Simulation summary

## Zr2SrON2(01-13) slab [P-3m1, #164]
r²SCAN results
work function: 2.5 eV

## Ga2O3 (gallium oxide) [P61, #169]
r²SCAN results
bulk modulus: 69 GPa
observed: Ga2O3 (C2/m): bulk modulus 182.6 GPa (single crystal, resonant ultrasound spectroscopy)

## Ba2U2O7 [Fd-3m]
r²SCAN results
net moment: 0.0 μB per atom

## Ge2NbF9 [P-3c1, #165]
r2SCAN+rVV10 results
energy of formation: -2.8 eV per atom